| formula | space group | measured | functional | calculated electronic band gap [eV] |
|---|---|---|---|---|
| W2MoO7 | P21 | - | r2SCAN+U+rVV10 | 0.00 |
| LiAgFe₂S₄ | Pc, monoclinic | - | DFT-HSE06 | 2.09 |
| TiSi₂N₄ | Fd3̄m, cubic | - | DFT-r2SCAN | 3.22 |
| S6O18 | R-3 | - | GW (G₀W₀@r2SCAN) | 9.70 |
| YNbO3 | Pca21 | - | DFT-r2SCAN | 1.66 |
| HgCoS₂ | R3m, rhombohedral | - | DFT-HSE06 | 1.86 |
| La3CuO5 | P63/mmc | - | DFT-r2SCAN | 1.85 |
| Mn₂SnGe | Imm2, orthorhombic | - | DFT-r2SCAN | 0.00 |
| CuZr₂N₃ | Immm, orthorhombic | - | DFT-HSE06 | 1.54 |
| BiRhRuO6 | P312 | - | r2SCAN+rVV10 | 0.00 |
| tetragonal zircon BiVO₄ | I4₁/amd, tetragonal | - | G0W0 with spin-orbit coupling | 3.95 |
| BaS2 | I4/mcm | BaS2 (C2/c): band gap = 2.72 eV (nanostructure, diffuse reflectance) | DD-r2SCANH with spin-orbit coupling | 2.86 |
| Ta3Al3Bi4 | P3m1 | - | r2SCAN+rVV10 | 0.00 |
| NiPtGeO₅ | P1̄, triclinic | - | r2SCAN+U | 1.07 |
| Re₃Si | R3̄c, rhombohedral | - | DFT-PBEsol | 0.00 |
| HfWOs2 | Fm-3m | - | DFT-r2SCAN | 0.00 |